Formula  Space group  System  Theory  Result  observed
NbSeS  #156  superlattice with 4/4 periodicity  rev-vdW-DF2  calculated E_g 0.00 eV  -
L12 Pt₃Ga  -  -  GGA-PBEsol  formation energy -0.45 eV/atom  formation enthalpy = -165 kJ/mol (powder, direct synthesis calorimetry at 1373 K)
MgAsP  #21  superlattice with 2/2 periodicity  HSE06 hybrid DFT  calculated E_g 1.77 eV  -
BaSrCa₄SeTe₅  #8  superlattice with 1/1 periodicity  PET-OMAD-S+D3(BJ) (machine-learned potential)  formation energy -1.75 eV/atom  -